{"compound": "TaSbO5", "space_group": "Pm", "method": "PET-OMAD-S (machine-learned potential)", "volume [Å³/atom]": 13.8}
{"compound": "Ir6ReV", "space_group": "P-6m2", "system": "(10-10) biaxial strain, ε = +0.75%", "method": "PET-OMat-S (machine-learned potential)", "volume [Å³/atom]": 14.4}
{"compound": "CaPdBr6", "space_group": "R-3", "method": "PW91", "volume [Å³/atom]": 29.9}
{"compound": "wurtzite CdS", "method": "PBE+D3", "volume [Å³/atom]": 25.1, "expt.": "volume = 25.12 Å³/atom (diffraction)"}
{"compound": "AgI", "space_group": "Fm-3m", "method": "r2SCAN meta-GGA", "volume [Å³/atom]": 28.9, "expt.": "AgI (P6mm): volume = 34.45 Å³/atom (diffraction)"}
{"compound": "ordered In0.5Al0.5P", "space_group": "P-4m2", "system": "under uniaxial strain of +2.4% in the [001] direction", "method": "GFN1-xTB (tight binding)", "volume [Å³/atom]": 23.9}
{"compound": "α-MnAs", "space_group": "P63/mmc", "method": "SevenNet-0 (machine-learned potential)", "volume [Å³/atom]": 15.7, "expt.": "MnAs (Pnma): volume = 16.73 Å³/atom (diffraction)"}
{"compound": "NiAs-type BaO", "system": "(0001) biaxial strain, ε = -1%", "method": "PBE+D3(BJ)", "volume [Å³/atom]": 20.4}